DFT results

cubic O₃SrW
functional: hybrid DFT (HSE06)
mean atomic volume: 12 Å³ per atom

triclinic Ba₂Ga₂NbO₁₀Ta (space group P1̄)
functional: vdW-DF-cx
remark: doubtful: it includes the strain energy of another functional's geometry
E_f: -2.8 eV/atom

orthorhombic BaO₇Te₂Zn (space group Ama2), P = 5 GPa
functional: DFT (r2SCAN)
mean atomic volume: 13 Å³ per atom
measured: BaO7Te2Zn (Ama2) at ambient pressure: volume 14.12 Å³/atom (296 K, diffraction)

rhombohedral AuGe₂La (space group R3̄m)
functional: HSE12s
remark: without LO-TO splitting
highest-frequency Γ mode without LO–TO splitting: 185 cm^-1

tetragonal AlIn₃Mg₂Y₆ (space group I4mm), constrained to the Y₆Zn₂AlIn₃ lattice
functional: DFT (r2SCAN)
frequency of the lowest Γ-point optical mode (negative values denote imaginary frequencies): 71.02 cm^-1

monoclinic Cu₂STe₂ (space group C2/m), under biaxial strain of +1.5% in the (001) plane
functional: SOGGA
mean atomic volume: 22 Å³ per atom

orthorhombic Al₄AsGaP₄ (space group Imm2)
functional: DFT (r2SCAN)
mean atomic volume: 21 Å³ per atom

cubic S₃Sr₄Te (space group Pm3̄m)
functional: HSE06+BSE
589 nm refractive index with excitonic contributions included: 2.520

tetragonal PtRuW₂ (space group I4/mmm)
functional: vdW-DF3-opt1
density of electronic states g(E) within roughly 0.2 eV on either side of the Fermi level: 0.466 states/eV per atom
mean Fermi velocity ⟨v_F⟩: 6.832 10⁵ m/s

cubic AuSbSn (space group F4̄3m)
functional: DFT (PBEsol)
mean atomic volume: 25 Å³ per atom

rhombohedral Al₂HgSe₂ (space group R3̄m)
functional: DFT-LDA
remark: doubtful: it relaxed to a cell whose proportions differ from the given one's by over 8%
mean atomic volume: 25 Å³ per atom

trigonal S₃Sn₂Te₃Zr (space group P3m1)
functional: DFT (r2SCAN)
remark: doubtful: it includes the strain energy of another functional's geometry
E_f: -0.6 eV/atom

orthorhombic GeO₈Si₂Ti (space group Immm), under biaxial strain of +0.8% in the (001) plane
functional: DFT (r2SCAN)
frequency of the lowest Γ-point optical mode (negative values denote imaginary frequencies): 130.3 cm^-1
⟨ε_∞⟩: 4.410
directionally averaged long-wavelength refractive index: 2.100

orthorhombic BaS₂ (barium disulfide) (space group Immm), under biaxial strain of +2.4% in the (010) plane
functional: GAM
computed smallest direct gap: 1.607 eV

monoclinic WF₅ (tungsten pentafluoride) (space group C2/c), under biaxial strain of +2.4% in the (001) plane
functional: rVV10
remark: without LO-TO splitting
highest-frequency Γ mode without LO–TO splitting: 684 cm^-1
measured: unstrained WF5 (C2/m): highest zone-centre phonon 751 cm⁻¹ (powder, 295 K, ATR infrared spectroscopy)

monoclinic Al₂SSe₂ (space group Cc), under biaxial strain of -2% in the (010) plane
functional: DFT (r2SCAN)
energy relative to the unstrained structure: 4.772 meV atom⁻¹
average in-plane stress (tensile positive): -1.614 GPa

trigonal CHf₄In₂O (space group P3̄m1), constrained to the Ti₄In₂CO lattice
functional: hybrid DFT (HSE06)
density of electronic states g(E) within roughly 0.2 eV on either side of the Fermi level: 0.346 states/eV per atom

orthorhombic As₂Mg₃PRbZn (space group Pmm2)
functional: hybrid DFT (HSE06)
E_f: -0.7 eV/atom

CuAu-ordered GaAlN2 (space group P-4m2)
functional: hybrid DFT (HSE06)
computed smallest direct gap: 4.217 eV

tetragonal AuNiRu₄ (space group P4/mmm)
functional: DFT (PBEsol)
mean atomic volume: 14 Å³ per atom

tetragonal NiTa (space group P4/nmm)
functional: DFT (PBEsol)
Θ_D (elastic): 343.3 K

orthorhombic AlGaNbTi (space group Pmmm), +2% biaxial strain in (100), no Poisson relaxation
functional: hybrid DFT (HSE06)
remark: without LO-TO splitting
highest-frequency Γ mode without LO–TO splitting: 307 cm^-1

orthorhombic Ag₄Al₂CuZn (space group Cmmm)
functional: vdW-DF-cx
remark: doubtful: it includes the strain energy of another functional's geometry
E_f: -0.1 eV/atom

rhombohedral Bi₂HfO₆Sr (space group R3)
functional: DFT (r2SCAN)
average electron effective mass: 1.00 m_e